Simulation summary

## C6H10Cl6N4Sn [P21/c]
r2SCAN+rVV10 results
theoretical smallest direct gap: 3.13 eV
theoretical band-gap energy (incl. SOC): 3.13 eV

## francium sodium terbium bromide Fr2NaTbBr6 [Fm-3m]
hybrid DFT (HSE06) results
remark: 4f levels left out
theoretical smallest direct gap: 5.51 eV
theoretical band-gap energy (incl. SOC): 5.35 eV
theoretical minimum direct band gap with spin-orbit coupling: 5.35 eV

## strontium lanthanum tin oxide SrLa2SnO6 [R3]
hybrid DFT (HSE06) results
theoretical smallest direct gap: 5.45 eV
theoretical band-gap energy (incl. SOC): 5.09 eV
theoretical minimum direct band gap with spin-orbit coupling: 5.44 eV

## rubidium terbium sulfide RbTbS2 [R-3m]
GW (G0W0@r2SCAN) results
remark: 4f levels left out
theoretical smallest direct gap: 4.72 eV
quasi-particle pole strength at the valence band top: 0.78
Z(CBM): 0.81

## C4H10O [P1]
hybrid DFT (HSE06) results
theoretical smallest direct gap: 7.68 eV
theoretical band-gap energy (incl. SOC): 7.68 eV

## ordered In0.25Ga0.75N [P-43m]
GW (G0W0@r2SCAN) results
theoretical smallest direct gap: 2.29 eV
quasi-particle pole strength at the valence band top: 0.77
Z(CBM): 0.81
theoretical band-gap energy (incl. SOC): 2.29 eV
theoretical minimum direct band gap with spin-orbit coupling: 2.29 eV
lab value: In0.25Ga0.75N (alloy, wurtzite, P63mc): band gap 2.71 eV (film, spectroscopic ellipsometry)

## Li3SmAs2 [P-3m1]
DFT (r2SCAN) results
remark: 4f levels left out
theoretical smallest direct gap: 1.22 eV

## yttrium niobium selenide YNb3Se6 [P63/mcm]
hybrid DFT (HSE06) results
theoretical smallest direct gap: 1.31 eV
theoretical band-gap energy (incl. SOC): 0.73 eV

## gold scandium sulfide AuScS2 [R-3m]
hybrid DFT (HSE06) results
theoretical smallest direct gap: 3.11 eV
theoretical band-gap energy (incl. SOC): 2.01 eV
theoretical minimum direct band gap with spin-orbit coupling: 2.97 eV

## Hg3SnO2F6 [P-3m1]
hybrid DFT (HSE06) results
theoretical smallest direct gap: 3.53 eV
theoretical band-gap energy (incl. SOC): 3.32 eV
theoretical minimum direct band gap with spin-orbit coupling: 3.32 eV

## orthorhombic MgB12C2
hybrid DFT (HSE06) results
theoretical smallest direct gap: 3.11 eV
theoretical band-gap energy (incl. SOC): 2.94 eV

## strontium palladium iridium oxide Sr4PdIr2O9 [P1]
hybrid DFT (HSE06) results
theoretical smallest direct gap: 1.63 eV
theoretical band-gap energy (incl. SOC): 1.66 eV
theoretical minimum direct band gap with spin-orbit coupling: 1.66 eV